Simulation summary

| crystal | space group | method | result | measured |
|---|---|---|---|---|
| Sn3Ge4S7 | C2/m | PET-OMat-S (machine-learned potential) | shear modulus (Hill average) 30.83 GPa; Young's modulus (Hill average) 75.30 GPa; Poisson's ratio (Hill average) 0.221; longitudinal speed of sound in a polycrystal 4.310 km/s; transverse speed of sound in a polycrystal 2.579 km/s; elastic Debye temperature 301.9 K | - |
| YB6 | Pm-3m | MACE-MPA-0 (machine-learned potential) | shear modulus (Hill average) 50.34 GPa; Young's modulus (Hill average) 137.3 GPa; elastic constant C11 369.3 GPa; elastic constant C12 67.37 GPa; elastic constant C44 18.84 GPa; Poisson's ratio (Hill average) 0.364 | Young's modulus 383 GPa |
| calcium boride (CaB6) | Pm-3m | AM05 | shear modulus (Hill average) 84.16 GPa; Young's modulus (Hill average) 213.1 GPa; elastic constant C11 438.6 GPa; elastic constant C12 8.37 GPa; elastic constant C44 39.45 GPa; Poisson's ratio (Hill average) 0.266 | Young's modulus 452 GPa (CaB6 type) |
| boron monoarsenide (BAs) | P63/mmc | GFN1-xTB (tight binding) | shear modulus (Hill average) 38.93 GPa; Young's modulus (Hill average) 99.50 GPa; elastic constant C11 399.3 GPa; elastic constant C12 157.9 GPa; elastic constant C13 0.21 GPa; elastic constant C33 24.69 GPa | BAs (cubic, F-43m): shear modulus 128 GPa, Young's modulus 388 GPa (single crystal) |
| Mo4S10W | Cm | PET-OMat-S+D3(BJ) (machine-learned potential) | shear modulus (Hill average) 36.10 GPa; Young's modulus (Hill average) 89.80 GPa; Poisson's ratio (Hill average) 0.244 | - |
| cubic strontium disilicide | - | PET-OMat-S (machine-learned potential) | shear modulus (Hill average) 29.92 GPa; Young's modulus (Hill average) 76.70 GPa; energy relative to the P4332 structure 0.01 meV/atom; Poisson's ratio (Hill average) 0.282; longitudinal speed of sound in a polycrystal 5.394 km/s; transverse speed of sound in a polycrystal 2.974 km/s | - |
| h-tungstia | P6/mmm | PET-MAD-S 1.6 (machine-learned potential) | shear modulus (Hill average) 111.9 GPa; Young's modulus (Hill average) 275.4 GPa; energy relative to the Pm-3m structure -2.37 meV/atom | - |
| NaLiCu2Se2 | P4mm | GGA-PBEsol | shear modulus (Hill average) 18.66 GPa; Young's modulus (Hill average) 47.92 GPa; elastic constant C11 103.2 GPa; elastic constant C12 11.92 GPa; elastic constant C13 26.78 GPa | - |
| O14P4V2Zn | P-1 | SevenNet-l3i5 (machine-learned potential) | shear modulus (Hill average) 27.21 GPa; Young's modulus (Hill average) 71.03 GPa; Poisson's ratio (Hill average) 0.305; longitudinal speed of sound in a polycrystal 5.411 km/s; transverse speed of sound in a polycrystal 2.864 km/s; elastic Debye temperature 413.1 K | - |
| C4MoSi3 | P3m1 | PET-OMAD-S (machine-learned potential) | shear modulus (Hill average) 106.6 GPa; Young's modulus (Hill average) 274.5 GPa; elastic constant C11 388.0 GPa; elastic constant C12 123.3 GPa; elastic constant C13 108.5 GPa; elastic constant C33 489.9 GPa | - |
| CrMo2N4Ta | P-6m2 | MACE-MPA-0 (machine-learned potential) | shear modulus (Hill average) 158.2 GPa; Young's modulus (Hill average) 415.3 GPa; elastic constant C11 587.3 GPa; elastic constant C12 246.9 GPa; elastic constant C13 247.4 GPa; elastic constant C33 678.9 GPa | - |
| NiCu4Al5 | C2/m | PET-OMat-S (machine-learned potential) | shear modulus (Hill average) 64.45 GPa; Young's modulus (Hill average) 163.5 GPa | - |
| Fe2Co3Pt7Ni2 | P4mm | EAM (force field) | shear modulus (Hill average) 60.47 GPa; Young's modulus (Hill average) 166.3 GPa; elastic constant C11 325.1 GPa; elastic constant C12 156.3 GPa; elastic constant C13 201.2 GPa; elastic constant C33 239.9 GPa | - |
| V4AlTe8 | F-43m | SevenNet-0 (machine-learned potential) | shear modulus (Hill average) 13.78 GPa; Young's modulus (Hill average) 33.02 GPa; elastic constant C11 31.94 GPa; elastic constant C12 11.41 GPa; elastic constant C44 16.77 GPa | - |
| Co4MoTa | F-43m | PET-OMat-S (machine-learned potential) | shear modulus (Hill average) 116.9 GPa; Young's modulus (Hill average) 296.8 GPa; elastic constant C11 352.8 GPa; elastic constant C12 145.0 GPa; elastic constant C44 126.5 GPa; Poisson's ratio (Hill average) 0.269 | - |
| BaHfO6SrTi | Pmmm | GGA-PBEsol | shear modulus (Hill average) 105.2 GPa; Young's modulus (Hill average) 263.2 GPa | - |
| GeSi | P63/mmc | PET-OMat-S (machine-learned potential) | shear modulus (Hill average) 14.36 GPa; Young's modulus (Hill average) 39.84 GPa; energy relative to the P3m1 structure 363.1 meV/atom; Poisson's ratio (Hill average) 0.387; longitudinal speed of sound in a polycrystal 4.144 km/s; transverse speed of sound in a polycrystal 1.778 km/s | - |
| elemental silicon-I | - | GGA-PBEsol | shear modulus (Hill average) 61.69 GPa; Young's modulus (Hill average) 151.8 GPa; elastic constant C11 156.6 GPa; elastic constant C12 62.41 GPa; elastic constant C44 73.89 GPa | shear modulus 68.1 GPa (treated as isotropic solid), Young's modulus 160 GPa (300 K, nominal value), C11 166 GPa (cubic, single crystal, 298 K), C12 64 GPa (cubic, single crystal, 298 K), C44 79.62 GPa (single crystal, 300 K) |
| C5HfSi4 | I-4 | MACE-MPA-0 (machine-learned potential) | shear modulus (Hill average) 82.24 GPa; Young's modulus (Hill average) 215.5 GPa; elastic constant C11 282.1 GPa; elastic constant C12 127.3 GPa; elastic constant C13 157.7 GPa; elastic constant C33 254.6 GPa | - |
| MgTe | F-43m | PBE+SOC | shear modulus (Hill average) 13.19 GPa; Young's modulus (Hill average) 35.14 GPa; elastic constant C11 45.72 GPa; elastic constant C12 29.58 GPa; elastic constant C44 18.33 GPa | - |
| SiCO4 | P2 | SevenNet-0 (machine-learned potential) | shear modulus (Hill average) 66.97 GPa; Young's modulus (Hill average) 161.1 GPa; Poisson's ratio (Hill average) 0.203; longitudinal speed of sound in a polycrystal 7.867 km/s; transverse speed of sound in a polycrystal 4.803 km/s; elastic Debye temperature 734.9 K | - |
| BiO6Pb2Ta | Pmna | MACE-MPA-0 (machine-learned potential) | shear modulus (Hill average) 41.02 GPa; Young's modulus (Hill average) 109.0 GPa; Poisson's ratio (Hill average) 0.328; longitudinal speed of sound in a polycrystal 4.108 km/s; transverse speed of sound in a polycrystal 2.078 km/s; elastic Debye temperature 276.8 K | - |
| In2PSb | P-4m2 | r²SCAN | shear modulus (Hill average) 26.43 GPa; Young's modulus (Hill average) 68.06 GPa; elastic constant C11 94.87 GPa; elastic constant C12 23.82 GPa; elastic constant C13 41.15 GPa; elastic constant C33 77.99 GPa | - |
| AuNa3O | Pm-3m | GGA-PBE | shear modulus (Hill average) 20.27 GPa; Young's modulus (Hill average) 50.00 GPa; elastic constant C11 61.17 GPa; elastic constant C12 16.35 GPa; elastic constant C44 18.95 GPa | - |
| half-Heusler yttrium platinum bismuth | - | GGA-PBEsol | shear modulus (Hill average) 45.73 GPa; Young's modulus (Hill average) 118.8 GPa; elastic constant C11 159.6 GPa; elastic constant C12 68.42 GPa; elastic constant C44 45.83 GPa; Poisson's ratio (Hill average) 0.299 | - |
| MgO4Sc2 | R3m | SevenNet-l3i5 (machine-learned potential) | shear modulus (Hill average) 57.45 GPa; Young's modulus (Hill average) 151.9 GPa; elastic constant C11 242.1 GPa; elastic constant C12 143.9 GPa; elastic constant C13 86.69 GPa; elastic constant C33 190.8 GPa | - |
| titanium monosilicide (TiSi) | Fm-3m | MACE-MPA-0 (machine-learned potential) | shear modulus (Hill average) 39.09 GPa; Young's modulus (Hill average) 105.2 GPa; elastic constant C11 281.6 GPa; elastic constant C12 29.50 GPa; elastic constant C44 12.85 GPa; Poisson's ratio (Hill average) 0.346 | TiSi (Pnma): Young's modulus 255 GPa (polycrystal, nanoindentation at 50 mN) |
| HfTi4Al2N7 | R3m | MACE-MPA-0 (machine-learned potential) | shear modulus (Hill average) 133.1 GPa; Young's modulus (Hill average) 336.0 GPa; elastic constant C11 392.8 GPa; elastic constant C12 146.7 GPa; elastic constant C13 145.4 GPa; elastic constant C33 463.9 GPa | - |
| Al2CuNi | Cm | SevenNet-0 (machine-learned potential) | shear modulus (Hill average) 31.34 GPa; Young's modulus (Hill average) 87.30 GPa; Poisson's ratio (Hill average) 0.393; longitudinal speed of sound in a polycrystal 5.578 km/s; transverse speed of sound in a polycrystal 2.342 km/s; elastic Debye temperature 337.1 K | - |
| BeHg3O4 | I-42m | PET-OMat-S (machine-learned potential) | shear modulus (Hill average) 17.80 GPa; Young's modulus (Hill average) 50.44 GPa; elastic constant C11 122.6 GPa; elastic constant C12 92.80 GPa; elastic constant C13 89.85 GPa; elastic constant C33 119.7 GPa | - |
| As3Ga4Sb | Pmm2 | r²SCAN | shear modulus (Hill average) 43.87 GPa; Young's modulus (Hill average) 108.2 GPa; Poisson's ratio (Hill average) 0.233; Vickers hardness (empirical estimate) 6.625 GPa; longitudinal speed of sound in a polycrystal 4.844 km/s | - |
| NbO6Sr2Ti | P4/mmm | MACE-MPA-0 (machine-learned potential) | shear modulus (Hill average) 90.18 GPa; Young's modulus (Hill average) 230.5 GPa; Poisson's ratio (Hill average) 0.278; longitudinal speed of sound in a polycrystal 7.461 km/s; transverse speed of sound in a polycrystal 4.138 km/s; elastic Debye temperature 583.8 K | - |